DFT results

NaLaOs4P4 [#65] was studied in r²SCAN+rVV10, where its magnetic moment equals 0.0 μB per atom. Within r²SCAN+rVV10, HfBBi [P-3m1] is found to have a magnetic moment of 0.0 μB per atom. Within r²SCAN+rVV10, Co2VO4 [#141] is found to have a density of 5.48 g/cm³, an energy above competing phases of 58 meV/atom and a cohesive energy of 5.56 eV/atom. SrSi2O2N2 [#36] was studied in r²SCAN+rVV10, where its volume equals 12 Å³ per atom. Li2Mg2GeO5 [#36] was studied in r²SCAN, where its density equals 3.23 g/cm³, its energy above competing phases equals 100 meV/atom and its cohesive energy equals 4.85 eV/atom. Ni2HfS4 [#12] was studied in r²SCAN+rVV10, where its density equals 5.82 g/cm³ and its cohesive energy equals 5.11 eV/atom. VGeSi [P3212] was studied in r²SCAN, where its formation energy equals -0.3 eV per atom. Within r²SCAN, Ba2Cd3Bi4 [#64] is found to have a formation energy of -0.6 eV per atom. SrB2OF6 [#15] was studied in GGA-PBE, where its density equals 3.22 g/cm³ and its cohesive energy equals 5.56 eV/atom. MoNICl2 [#2] (gap: HSE06, wavelength: 589, thickness: 500) was studied in r²SCAN+D4 with independent particles and HSE06's gap, where absorption reaches 1 per μm, where its photon energy at which absorption reaches 1 per μm equals 1.54 eV. MnRhF6 [P-1] was studied in r²SCAN+U, where its formation energy equals -2.3 eV per atom. Within r²SCAN, Gd3AgGa5 [R32] is found to have a magnetic moment of 2.5 μB per atom. K3BeAlS4 [#5] was studied in GGA-PBE, where its computed least direct gap equals 3.19 eV. Pt2ZrGa [#194] was studied in GGA-PBE, where its bulk modulus equals 176 GPa. Within r²SCAN, CdI2-type VI2 [P-3m1] is found to have a largest atomic moment of 2.67 μB, a magnetisation of 0.00 T and a lead of parallel spins over the best other order of -4 meV per magnetic atom. Within r²SCAN, BaSrO2 [Fd-3m] is found to have a magnetic moment of 0.0 μB per atom. RbRuO3 [#148] was studied in r²SCAN, where its largest atomic moment equals 1.36 μB, its magnetisation equals 0.00 T and its lead of parallel spins over the best other order equals -229 meV per magnetic atom. KLaSiS4 [#4] was studied in r²SCAN+rVV10, where its magnetic moment equals 0.0 μB per atom. Co2(AsO4)F [#141] was studied in r²SCAN+rVV10, where its computed least direct gap equals 1.69 eV. Within r²SCAN, LiC2N3 [#36] is found to have a density of 3.28 g/cm³, an energy above competing phases of 460 meV/atom and a cohesive energy of 5.06 eV/atom. K3SbS2F4 [P-1] was studied in r²SCAN, where its density equals 2.92 g/cm³, its energy above competing phases equals 26 meV/atom and its cohesive energy equals 3.61 eV/atom. Ca2MnOsO6 [#14] was studied in r²SCAN, where its formation energy equals -2.3 eV per atom. α-LiGaO2 [#166] was studied in HSE06, where its volume equals 9 Å³ per atom. In the lab, LiGaO2 (Pna21) shows a volume of 10.75 Å³/atom (diffraction). HfAuAl [F-43m] was studied in r²SCAN, where its shear modulus equals 66 GPa and its Young's modulus equals 171 GPa. Cu4SiAs2P6 [#2] was studied in HSE06, where its formation energy equals -0.2 eV per atom. Within r²SCAN+rVV10, InSe [#122] is found to have a magnetic moment of 0.0 μB per atom. CsTaO3 [C2/m] was studied in r²SCAN, where its density equals 6.76 g/cm³ and its cohesive energy equals 6.28 eV/atom. LiV2B6 [P6/mmm] was studied in r²SCAN, where its shear modulus equals 146 GPa and its Young's modulus equals 345 GPa. Rb2CuSb [#12] was studied in HSEsol, where its computed band gap equals 1.5 eV. Within r²SCAN, Mg2VN3 [#36] is found to have a density of 3.27 g/cm³, an energy above competing phases of -120 meV/atom and a cohesive energy of 4.90 eV/atom. Within r²SCAN, BaCu2F8 [#97] is found to have a volume of 16 Å³ per atom. Cs2ThF6 [#164] was studied in HSE06, where its formation energy equals -3.7 eV per atom.